Computed values

VASP (PBEsol with hybrid band edges) predicts that CuI, doped with 10^15.1 cm⁻³ Li and 10^15 cm⁻³ Cd, grown at 350 °C with anion share 1 has a log10 of the free hole concentration p in cm⁻³ of 19.48, an acceptor energy level of 0.150 eV, a common logarithm of the compensating charge per cubic centimetre of 17.88, a base-10 logarithm of the equilibrium solubility in cm⁻³ of 21.44 and a chemical potential excess over saturation of -0.631 eV. PBE predicts that ScZr2Te6 (scandium zirconium telluride) [P-31m, #162] has an E_f of -0.92 eV per atom. VASP (PBEsol, Makov-Payne) gives threefold vacancy in HfO2, 3 nm on 3.5 nm of SiO2 an E_binding of 0.000 eV, a memory window of 4.24 V, a log₁₀(t_ret/s) of 6.93 and a log10 erase time (s) of -1.01. an estimate of Eu²⁺'s light (r2SCAN+U ΔSCF and a learned potential's force constants) gives strontium hydride bromide [P4/nmm, #129] an estimated Stokes shift of the Eu²⁺ emission of 0.80 eV and an estimated Eu²⁺ emission bandwidth at 300 K of 386 meV. r2SCAN gives YScNi intermetallic [Pnma, #62] a cell volume per atom of 21.1 Å^3/atom. HSE06 gives ellisite (Tl3AsS3) [R3m] a theoretical minimum vertical gap between the valence and conduction bands of 1.74 eV. r2SCAN+rVV10 gives a (111) slab of CeIr intermetallic [Cmcm, #63] a surface energy per unit area of 1.44 J/m². In experiments on Cs2PdCl4 (P4/mmm), the volume is 36.76 Å³/atom (diffraction). r2SCAN+rVV10 gives caesium tetrachloropalladate(II) [I4/mmm, #139] a cell volume per atom of 36.0 Å^3/atom. r2SCAN+rVV10 predicts that Cu3K3Se2S [Cmcm, #63] has a D_calc of 4.04 g/cm³ and an energy of cohesion of 3.44 eV per atom. r2SCAN predicts that EuRh6Sb4 (europium rhodium antimonide) [P-6m2, #187] has a cell volume per atom of 18.3 Å^3/atom. Our DFT code (PBEsol) gives Si: silicon with 2 Pt and 2 H added, structure dd1144 an energy change from the start of 0.14 eV. r2SCAN+rVV10 predicts that Ba3NiRh [R3m] has an E_f of -0.10 eV per atom. Measurements on ScO(OH) (orthorhombic) find a formation enthalpy of -1093.3 kJ/mol (298 K). r2SCAN+rVV10 gives ScO(OH) [Cmc21] an E_f of -2.85 eV per atom. r2SCAN gives Pd2Ga [Pnma] a net magnetic moment μ of 0.00 Bohr magnetons per atom. r2SCAN gives Mg10Pd9Au2 [I4mm] a net magnetic moment μ of 0.00 Bohr magnetons per atom. HSE06 defect energies in mass action gives the 4H polytype of SiC containing 10^18.4 Al dopant atoms/cm³ after growth at 1625 °C with anion share 0.9 a log10 of the free hole concentration p in cm⁻³ of 17.34, a common logarithm of the compensating charge per cubic centimetre of 12.95 and a chemical potential excess over saturation of -0.781 eV. r2SCAN predicts that interstitial He in Ti4NbGe3 [P-31m] has a binding energy of a single interstitial He atom of -2.01 eV, a relaxation volume Ω_rel of an interstitial helium atom of 4.4 Å³ and a difference in total cell magnetic moment (with minus without one interstitial He atom) of 0.00 μ_B. PBE predicts that a (001) slab of LaCoSi (lanthanum cobalt silicide) [P4/nmm, #129] (spin polarisation off) has a surface energy per unit area of 0.36 J/m². learned potential, on a structure that it relaxed and DFT didn't gives a (101) slab of ScCoNi intermetallic [Imma, #74] an E_ads(N) from an ML potential on its own relaxed geometry without DFT relaxation of -1.33 eV. PBE gives CaAu intermetallic [Pm-3m, #221] a cell volume per atom of 24.2 Å^3/atom. r2SCAN+D4 gives the Bi2YO4Cl(001) surface [P4/mmm, #123] a surface energy per unit area of 0.50 J/m². r2SCAN+rVV10 predicts that Cd2Br3 (cadmium bromide) [P-3m1, #164] has an E_f of -0.91 eV per atom. VASP (PBE) predicts that Al9Ga23In4N36:Hg has a defect level position above Ev of 0.4800 eV, a classical barrier for hole capture of 0.256 eV, a T_peak (DLTS) of 261 K and an energy of the luminescence band of 2.62 eV. r2SCAN gives Zr2Ti5N8 (zirconium titanium nitride) [C2/m, #12] an E_f of -1.81 eV per atom. r2SCAN predicts that Li2NiO3 (lithium nickel oxide) [C2/m, #12] has a bulk elastic modulus of 134 GPa. r2SCAN+rVV10 predicts that LiBiCr2O8 (lithium bismuth chromium oxide) [I-4, #82] has a cell volume per atom of 11.8 Å^3/atom. Experimentally, LuBO3 (phase not stated) has a density of 6.9 g/cm³. r2SCAN gives calcite LuBO3 [R-3c] a D_calc of 6.84 g/cm³, an energy relative to competing phases of 8 meV/atom and an energy of cohesion of 7.09 eV per atom. PBE gives CsNi2S4 (cesium nickel sulfide) [R-3m, #166] an E_f of -0.48 eV per atom. Our DFT code (PBEsol) gives InSe: monolayer InSe with 2 O added and 1 Se removed, structure cabb81 an energy change from the start of -1.17 eV. r2SCAN+rVV10 gives MoRe2Se4 [P-1] a net magnetic moment μ of 0.00 Bohr magnetons per atom. r2SCAN+rVV10 predicts that the molybdenum dioxydichloride(100) surface [Cc, #9] has a semilocal ionisation potential IP = E_vac − EV of 8.28 eV and an electron affinity Eea calculated with a semilocal XC functional of 5.90 eV. Our DFT code (PBEsol) predicts that HfO2: polar orthorhombic HfO2 with 1 La, 1 O and 1 Ta added, and 2 Hf removed, in charge state −2, structure d736ff has an energy change from the start of -0.08 eV.